First-principles data

Calculations on potassium chlorite (KClO₂) (Cmcm, No. 63) with r2SCAN meta-GGA (remark: without LO-TO splitting) yield a highest Γ-point phonon frequency of 827 cm-1. Calculations on TlBaLaBr6 (P-6) with r2SCAN+rVV10 (remark: without LO-TO splitting) yield a highest Γ-point phonon frequency of 157 cm-1. With r2SCAN+rVV10, we obtain for NaSnSbTe₃ (P3m1, No. 156) (remark: without LO-TO splitting) a highest Γ-point phonon frequency of 165 cm-1. Calculations on ordered Na₁.₅Li₂.₅SiO₄ (Cc, No. 9) with r2SCAN meta-GGA (remark: without LO-TO splitting) yield a highest Γ-point phonon frequency of 989 cm-1. With r2SCAN meta-GGA, we obtain for Rb₂KTlF₆ (Fm3̄m, No. 225) (remark: without LO-TO splitting) a highest Γ-point phonon frequency of 496 cm-1. With r2SCAN+rVV10, we obtain for ordered KNaSe₁.₅S₁.₅ (P2₁, No. 4) (remark: without LO-TO splitting) a highest Γ-point phonon frequency of 380 cm-1. Calculations on SrB₂C₂ (I4/mcm, No. 140) with r2SCAN meta-GGA (remark: without LO-TO splitting) yield a highest Γ-point phonon frequency of 1248 cm-1. With r2SCAN meta-GGA, we obtain for NaCaN (P4/nmm, No. 129) (remark: without LO-TO splitting) a highest Γ-point phonon frequency of 431 cm-1. With DFT (PBEsol), we obtain for Sr₂ScAsO₆ (I4/m, No. 87) (remark: without LO-TO splitting) a highest Γ-point phonon frequency of 791 cm-1. With r2SCAN meta-GGA, we obtain for Ca₃Ti₂O₇ (Cmc2₁, No. 36) (remark: without LO-TO splitting) a highest Γ-point phonon frequency of 805 cm-1. With r2SCAN+rVV10, we obtain for rhombohedral BiI3 (R-3) (remark: without LO-TO splitting) a highest Γ-point phonon frequency of 138 cm-1. With r2SCAN meta-GGA, we obtain for CaGeTe₂ (R3̄m, No. 166) (remark: without LO-TO splitting) a highest Γ-point phonon frequency of 194 cm-1. Calculations on Rb3Lu2(AsO4)3 (C2/c) with r2SCAN meta-GGA (remark: without LO-TO splitting) yield a highest Γ-point phonon frequency of 928 cm-1. With r2SCAN meta-GGA, we obtain for TlAgSe (Pnma, No. 62) (remark: without LO-TO splitting) a highest Γ-point phonon frequency of 155 cm-1. Calculations on bütschliite K₂Ca(CO₃)₂ with r2SCAN meta-GGA (remark: without LO-TO splitting) yield a highest Γ-point phonon frequency of 1432 cm-1. Experiment gives K2Ca(CO3)2 (R-3m) a highest zone-centre phonon of 1401 cm⁻¹ (Raman spectroscopy). With r2SCAN+rVV10, we obtain for cubic sodium sulphide (remark: without LO-TO splitting) a highest Γ-point phonon frequency of 218 cm-1. With r2SCAN+rVV10, we obtain for AgLuS₂ (I4₁md, No. 109) (remark: without LO-TO splitting) a highest Γ-point phonon frequency of 302 cm-1. With r2SCAN meta-GGA, we obtain for RbTaB2O6 (Ima2) (remark: without LO-TO splitting) a highest Γ-point phonon frequency of 1438 cm-1. With r2SCAN meta-GGA, we obtain for trigonal K₁.₅Na₀.₅CrO₄ (remark: without LO-TO splitting) a highest Γ-point phonon frequency of 988 cm-1. When it is measured, the highest zone-centre phonon is 943.5 cm⁻¹ (powder, 297 K, infrared absorption). With r2SCAN+D4, we obtain for LiCd2BrCl4 (Cm) (remark: without LO-TO splitting) a highest Γ-point phonon frequency of 268 cm-1. With r2SCAN meta-GGA, we obtain for BaBO₂(OH) (P2₁/c, No. 14) (remark: without LO-TO splitting) a highest Γ-point phonon frequency of 3000 cm-1. With r2SCAN+rVV10, we obtain for sodium tin bromide (NaSnBr₃) (R3c, No. 161) (remark: without LO-TO splitting) a highest Γ-point phonon frequency of 177 cm-1. Calculations on CsUVO₆ (Pbcm, No. 57) with r2SCAN meta-GGA (remark: without LO-TO splitting) yield a highest Γ-point phonon frequency of 1018 cm-1. Calculations on BiHg₄Se₂Cl₅ (P2₁/c, No. 14) with r2SCAN+rVV10 (remark: without LO-TO splitting) yield a highest Γ-point phonon frequency of 297 cm-1.